PBE predicts that orthorhombic Sr2Si [Pnma] (-1.5% biaxial strain in the (010) plane) has a calculated energy gap of 0.3 eV.

PET-OMat-S (machine-learned potential) predicts that TaTiCo6 [P-6m2] has an isotropic shear modulus μ (Hill approximation) of 89.49 GPa, an aggregate Young's modulus Y (VRH) of 234.7 GPa, a C11 of 341.8 GPa, a C12 of 164.8 GPa, a C13 of 124.3 GPa and a C33 of 356.6 GPa.

PBE predicts that Zr4C3N [R-3m] has a formation energy per atom of -1.2 eV per atom.

PBE predicts that Ru3Pt [P-6m2] (-0.5% biaxial strain in the (0001) plane) has a density of states N(E) averaged over approximately E_F ± 0.2 eV of 1.040 states/eV per atom.

PBE gives GeSi3O8 [C2] a formation energy per atom of -2.5 eV per atom.

PBEsol gives CaZrPd2Pb [Cmmm] (at 3 GPa) a distance from lead to the furthest atom in its first coordination sphere of 3.476 Å and a ΔV/V_0 of -3.081 %.

SCAN gives InAlN2 [P4/mmm] (remark: without LO-TO splitting) a highest-frequency Γ mode without LO–TO splitting of 679 1/cm.

Experiment gives unstrained MgLa2Ni2 (P4/mbm) a = 7.645 Å (X-ray diffraction). PBEsol gives MgLa2Ni2 [P4/mbm] (+1% biaxial strain in the (001) plane) an a of 7.565 Å, a unit-cell edge length c of 3.817 Å, a density ρ of 6.377 g/cm^3, an average nearest-neighbour interatomic distance of 2.812 Å, a d_min(La–first shell) of 2.927 Å and a distance from lanthanum to the furthest atom in its first coordination sphere of 2.946 Å.

Experimentally, CdS (P63mc) has a bulk modulus of 60.7 GPa. PBE gives wurtzite cadmium(II) sulfide a bulk elastic modulus of 53 GPa.

PBEsol predicts that SrLaCuO4 [Cmmm] (-2.4% biaxial strain in the (001) plane) has a density of states N(E) averaged over approximately E_F ± 0.4 eV of 0.239 states/eV per atom and a strain energy per atom of 12.20 meV atom⁻¹.

PET-MAD-S 1.6 (machine-learned potential) predicts that RuCuAl2 [Cmmm] (-1.5% biaxial strain in the (100) plane) has a strain energy per atom of 5.126 meV atom⁻¹ and a ⟨σ_∥⟩ (tension positive) of -4.255 GPa.

SevenNet-l3i5 (machine-learned potential) gives ScIn2GaO6 [R3] (-3.6% biaxial strain in the (0001) plane) an average volume per atom of 12 Å³/atom.

MACE-MPA-0 (machine-learned potential) predicts that Sr3NbTi2O9 [P4/mmm] has a C44 of 85.39 GPa, a Hill-averaged Poisson ratio of 0.264, a speed of sound (longitudinal, polycrystalline) of 7.627 km s⁻¹, a shear sound speed (polycrystalline) of 4.316 km s⁻¹ and a Debye temperature (elastic) of 611.5 K.

optB88-vdW gives InGaAsSb [R3m] (+3% biaxial strain in the (10-10) plane) a density of states at the Fermi level of 0.126 states/eV per atom, a strain energy per atom of 12.86 meV atom⁻¹ and a ⟨σ_∥⟩ (tension positive) of 2.175 GPa.

PBE+D3(BJ) predicts that Sn2GePb [Pmm2] (+1.2% shear strain between [010] and [001]) has a calculated energy gap of 0.0 eV.

PBEsol predicts that Ag2CuSn [P21/m] (+1% biaxial strain in the (001) plane) has an average volume per atom of 17 Å³/atom.